Task: estimate the GW (G0W0 from PBEsol) result for galena (lead sulfide) (Fm-3m, no. 225).
Answer: theoretical energy gap 0.77 eV
In experiments on PbS (Fm-3m), the band gap is 0.41 eV (direct).

Task: estimate the GGA-PBE result for the (101) face of CuAl2-type Ta2Ni (thickness t = 5.7 Å).
Answer: theoretical energy gap 0.00 eV
As measured, bulk Ta2Ni (C16, I4/mcm) has a band gap of 0 eV (a metal, no gap).

Q: What does GGA-PBE give for AuGaAl (R-3m, no. 166)?
A: The theoretical energy gap is 0.00 eV.

Task: estimate the HSE result for a sheet of SnSSe (C2/m) (1 layer).
Answer: theoretical energy gap 1.53 eV
In experiments on SnSSe (alloy, P-3m1), the band gap is 1.59 eV (nanostructure, diffuse reflectance).

Q: What does GGA-PBE give for Al3InP2AsSb (Pmm2, no. 25)?
A: The theoretical energy gap is 0.74 eV.

Q: What does DFT-LDA give for zincblende aluminum phosphide (F-43m, no. 216)?
A: The theoretical energy gap is 1.39 eV.
As measured, it has a band gap of 2.45 eV (zincblende, 298 K, indirect).

Task: estimate the r2SCAN+rVV10 result for SiGeC2 (P4/mmm, no. 123).
Answer: theoretical energy gap 0.00 eV

Task: estimate the HSE06@PBE result for a free-standing 2D crystal of BiSbS3 (Cm, no. 8) (N = 2 layers).
Answer: theoretical energy gap 1.45 eV

Q: What does HSEsol give for the (001) surface of SiGe (Pmma) (5.5 Å film, hydrogen-capped)?
A: The theoretical energy gap is 2.66 eV.
Experiment gives Si0.5Ge0.5 (alloy, amorphous) an optical gap of 1.43 eV (film, hydrogenated a-Si,Ge:H, about 50 at.% Ge, magnetron sputtered, Tauc plot).

Q: What does HSE give for cubic Ag2O (Pn-3m)?
A: The theoretical energy gap is 1.09 eV.
Measurements on it find a band gap of 1.2 eV (300 K).

Q: What does PBE0@PBE give for MgPbSSe (Cm, no. 8)?
A: The theoretical energy gap is 1.94 eV.

Q: What does rev-vdW-DF2 give for CdI2-type germanium diiodide (P-3m1, no. 164)?
A: The theoretical energy gap is 1.93 eV.
In experiments on it, the band gap is 2.59 eV (optical measurement).

Q: What does r²SCAN give for Pd2TeS3 (Pc)?
A: The theoretical energy gap is 0.00 eV.

Q: What does r2SCAN+D4 give for In4Se3S (Pm, no. 6)?
A: The theoretical energy gap is 0.95 eV.

Task: estimate the HSE06@PBE result for the (010) face of zinc tungstate (ZnWO4) (P2/c, no. 13) (thickness t = 5.8 Å).
Answer: theoretical energy gap 5.21 eV

Task: estimate the DFT-LDA result for the (010) face of GeSi2N4 (P21/m, no. 11) (thickness t = 4.4 Å).
Answer: theoretical energy gap 0.63 eV

Task: estimate the GGA-PBE result for Y3In2AlGa2N8 (Cm, no. 8).
Answer: theoretical energy gap 1.34 eV

Task: estimate the HSE06@PBE result for the (010) face of InGaN2 (Cm, no. 8) (thickness t = 15.1 Å).
Answer: theoretical energy gap 1.78 eV
As measured, In0.5Ga0.5N (alloy, wurtzite, P63mc) has a band gap of 1.75 eV (film, 295 K, optical absorption).

Q: What does DFT-LDA give for ZnSnBr6 (R3, no. 146)?
A: The theoretical energy gap is 1.66 eV.

Task: estimate the HSE result for the (001) surface of ZrGeO4 (I41/a) (7.9 Å film).
Answer: theoretical energy gap 5.63 eV

Q: What does HSE06@PBE give for BiSbTe3 (C2/m, no. 12)?
A: The theoretical energy gap is 0.55 eV.

Q: What does WC give for the (11-20) surface of CsKBr2 (R-3m) (9.9 Å film)?
A: The theoretical energy gap is 3.77 eV.

Task: estimate the GGA-PBEsol result for Ge2As2O (Cmc21, no. 36).
Answer: theoretical energy gap 0.46 eV

Q: What does GGA-PBEsol give for InGaSc4N6 (Cm)?
A: The theoretical energy gap is 1.13 eV.